Simulation summary

Q: What does r²SCAN give for TaVS5 (#63) (at 6 GPa)?
A: The lattice parameter a is 7.780 Å, the unit-cell parameter b is 10.06 Å, the lattice parameter c is 8.217 Å, the volumetric mass density is 4.048 g/cm³, the ⟨dNN⟩ is 2.210 Å and the average S-site bond length (2 nearest neighbors) is 2.251 Å.

Q: What does GGA-PBEsol give for GaScO3 (P63/mmc)?
A: The volumetric mass density is 4.669 g/cm³, the ⟨dNN⟩ is 2.035 Å, the lattice parameter a is 3.304 Å, the lattice parameter c is 12.24 Å and the average Ga-site bond length (6 nearest neighbors) is 2.119 Å.

Task: estimate the HSE result for TaNbO5 (I4mm).
Answer: theoretical minimum vertical band gap 2.653 eV

Q: What does GGA-PBE give for InYAl2N4 (#156)?
A: The bulk modulus B is 140 GPa.

Q: What does GGA-PBE give for Pd2GeSi (Pmn21) (+1% uniaxial strain along [010])?
A: The longest Si bond length in the first coordination shell is 2.912 Å and the mean lateral strain ε_lat is -0.369 %.

Task: estimate the GGA-PBEsol result for ZrGe2N4 (R3m) (remark: doubtful).
Answer: mh* (harmonic average over directions) 1.276 mₑ

Task: estimate the SevenNet-l3i5 (machine-learned potential) result for Nb2Se5 (#139).
Answer: mean atomic volume 42.6 Å3/atom

Q: What does TASK give for MgCdHfGeO6 (#146)?
A: The mh* (harmonic average over directions) is 1.935 mₑ.

Task: estimate the PET-OMAD-S (machine-learned potential) result for PtS (P42/mmc) (remark: without LO-TO splitting).
Answer: highest Γ-point phonon frequency 461 1/cm

Task: estimate the GGA-PBE result for ordered Sn0.1Si0.9 (#160).
Answer: arithmetic mean of the Voigt and Reuss shear moduli 49.71 GPa, Hill-averaged Young's modulus 123.3 GPa, c11 147.1 GPa, c12 49.43 GPa, c13 37.45 GPa and c33 169.8 GPa

Q: What does r²SCAN give for Be4Se3S5 (P1) (remark: doubtful)?
A: The effective mass of electrons is 0.38 mₑ.

Task: estimate the LDA result for InAlPAs (R3m).
Answer: effective mass of electrons 0.07 mₑ

Q: What does GGA-PBEsol give for TiNbCo6 (#123) (+1.5% biaxial strain in the (001) plane)?
A: The mean atomic volume is 11.4 Å3/atom.

Task: estimate the GGA-PBEsol result for Ba2YInSe5 (#36).
Answer: lattice parameter a 4.244 Å, unit-cell parameter b 18.61 Å, lattice parameter c 13.16 Å, volumetric mass density 5.580 g/cm³ and ⟨dNN⟩ 2.797 Å
In the lab, Ba2YInSe5 (Cmc21) shows a = 4.252, b = 18.74, c = 13.271 Å (153 K, diffraction, on the paper's own axes).

Q: What does revPBE give for BaTaO3 (#221)?
A: The DOS within ~0.2 eV of EF is 0.244 states/eV per atom, the arithmetic mean of the Voigt and Reuss shear moduli is 89.76 GPa, the Hill-averaged Young's modulus is 228.2 GPa, the c11 is 317.2 GPa, the c12 is 91.09 GPa and the c44 is 76.89 GPa.

Task: estimate the r2SCAN+D3(BJ) result for wurtzite AlSb (P63mc).
Answer: ΔHf -0.23 eV atom⁻¹
In the lab, AlSb (F-43m) shows a formation enthalpy of -12.034 kcal/mol (298 K).